DFT results

PBEsol run on monoclinic SnZnGe2N4 (space group Cm) finished: unit cell dimension a = 8.969 Å, b lattice parameter = 5.595 Å, c = 5.123 Å, calculated density = 5.999 g/cc, mean NN distance = 1.899 Å, angle between the a and c axes of the conventional cell = 123.9 deg
PBE run on tetragonal LuNbN2F2 (space group P-4m2) finished: V/N = 12 Å³/atom
PBEsol0 run on tetragonal Au5Cl4Br (space group I4/mmm) finished: calculated lowest direct band-gap energy E_dir = 2.835 eV
PET-OMat-S (machine-learned potential) run on trigonal InAl2Bi3 (space group P3m1) (remark: doubtful: it includes the strain energy of another functional's geometry) finished: E_f = 0.2 eV/atom
SCAN run on Ca3Mn2O8 (space group R-3m) finished: net magnetic moment μ = 0.3 μ_B/atom
PBEsol run on monoclinic In3Cu5O4 (space group Pm) finished: shortest O nearest-neighbour distance = 1.816 Å, maximum distance from O to its first-shell neighbors = 1.938 Å
PBE run on tetragonal Sr2ZrHfO6 (space group P4/mcc) finished: V/N = 14 Å³/atom
PBEsol run on trigonal MnFeTe2 (space group P-3m1), under biaxial strain of +0.5% in the (0001) plane finished: N(E) within ~0.2 eV of E_F = 0.563 states/eV per atom, spin polarization near the Fermi level = 12.30 %, largest local magnetic moment (spin contribution) = 3.430 Bohr magnetons, E_strain = 0.379 meV per atom, avg. in-plane stress (+ = tension) = 0.795 GPa
PET-MAD-S 1.6 (machine-learned potential) run on orthorhombic VReIrPt (space group Pmm2), under biaxial strain of -1.5% in the (001) plane finished: V/N = 14 Å³/atom
PBEsol run on orthorhombic sulphur (S) (space group Pbam), under 4.5 GPa finished: calculated density = 3.053 g/cc, mean NN distance = 2.087 Å, minimum distance from S to any other atom = 2.087 Å [expt.: S (octahedral (orthorhombic), Fddd) at ambient pressure: density = 2.07 g/cm³ (273 K)]
PBEsol run on CaF2-type nickel disilicide (remark: without LO-TO splitting) finished: ω_max(Γ) = 330 1/cm
r2SCAN+D3(BJ) run on trigonal Ga4Se3S (space group P3m1), +3.6% shear, axes [11-20] and [0001] finished: mean NN distance = 2.418 Å, shortest S nearest-neighbour distance = 2.365 Å, maximum distance from S to its first-shell neighbors = 2.369 Å
GW (G₀W₀@PBE) run on cubic rubidium magnesium trifluoride (RbMgF3) (space group Pm-3m), constrained to the KMgF3 lattice finished: calculated band-gap energy = 11.9 eV
PBEsol run on fluorite cadmium(II) fluoride (space group Fm-3m) (remark: without LO-TO splitting) finished: ω_max(Γ) = 301 1/cm [expt.: highest zone-centre phonon = 315 cm⁻¹ (300 K, Raman scattering)]
PBE+D3(BJ) run on HfSn3S7Se (space group P3m1), at 6 GPa finished: unit cell dimension a = 3.594 Å, c = 21.55 Å, calculated density = 5.772 g/cc, mean NN distance = 2.548 Å, shortest Sn nearest-neighbour distance = 2.544 Å, maximum distance from Sn to its first-shell neighbors = 2.645 Å
r²SCAN run on tetragonal Ca2InTaO6 (space group I4/m) finished: electron band mass = 0.70 m_e
PBEsol run on Sr3SO6, 2D sheet finished: electron band mass = 0.62 m_e
rev-vdW-DF2 run on CdPb3O4, 2D sheet, isotropic in-plane strain of +0.8% finished: calculated lowest direct band-gap energy E_dir = 1.633 eV
r2SCAN+D3(BJ) run on hexagonal GeSiC2 (space group P-6m2), under uniaxial strain of +1% in the [0001] direction finished: static dielectric constant κ = 11
PBE run on orthorhombic tridymite (silicon dioxide) (space group C222_1), under uniaxial strain of +2% in the [010] direction finished: E_strain = 1.191 meV per atom, longitudinal stress in uniaxial tension (+) or compression (−) = 1.411 GPa
PBE run on HfV2Ni9 (space group R-3m) finished: largest local magnetic moment (spin contribution) = 0.460 Bohr magnetons
PBEsol run on monoclinic TaVO4 (space group P2_1/c) finished: V/N = 11 Å³/atom
PBEsol run on ferroelectric LN (space group R3c) (remark: doubtful: it includes the strain energy of another functional's geometry) finished: E_f = -2.6 eV/atom [expt.: formation enthalpy = -1342 kJ/mol (rhombohedral, powder, 298 K, oxide melt solution calorimetry with thermochemical cycle)]
PBE0@PBE run on CaZnSi2O6 clinopyroxene, +2.25% shear, axes [100] and [010] finished: calculated lowest direct band-gap energy E_dir = 7.263 eV
PBE run on monoclinic Au3InBi (space group P2/m) finished: E_f = 0.0 eV/atom
PBE0 run on CsBa2PI2 (space group P-6m2) finished: calculated band-gap energy = 2.5 eV
r²SCAN run on pyrite-type PtP2 (space group Pa-3) finished: VRH Poisson's ratio = 0.221, polycrystalline longitudinal sound velocity = 6.369 km/s, polycrystalline shear wave velocity = 3.813 km/s, elastic Debye temperature θ_D = 502.6 K
PET-MAD-S 1.6 (machine-learned potential) run on Li8SiGeO8 (space group Amm2), +1% uniaxial strain along [010] finished: V/N = 9 Å³/atom
r²SCAN run on tetragonal HfZrTi2O8 (space group P422) (remark: doubtful) finished: direction-averaged hole mass m_h (harmonic mean) = 2.734 m_e
PBEsol run on orthorhombic Nb4AsP3 (space group Pmm2), under uniaxial strain of +1.5% in the [010] direction (remark: doubtful) finished: N(E) within ~0.2 eV of E_F = 0.139 states/eV per atom
MACE-MPA-0 (machine-learned potential) run on cubic TiW (space group Pm-3m) finished: E_f = 0.1 eV/atom
MACE-MPA-0+D3(BJ) (machine-learned potential) run on rhombohedral AsSbSeTe2 (space group R3m) finished: stiffness matrix element C44 = 21.19 GPa, VRH Poisson's ratio = 0.243, polycrystalline longitudinal sound velocity = 2.707 km/s, polycrystalline shear wave velocity = 1.577 km/s, elastic Debye temperature θ_D = 171.8 K